Benchmark for C6H8N3O9PPb (P-1)

Volume: calculated: r²SCAN+rVV10 10.55 Å³/atom | measured: 11.02 Å³/atom (213 K, diffraction)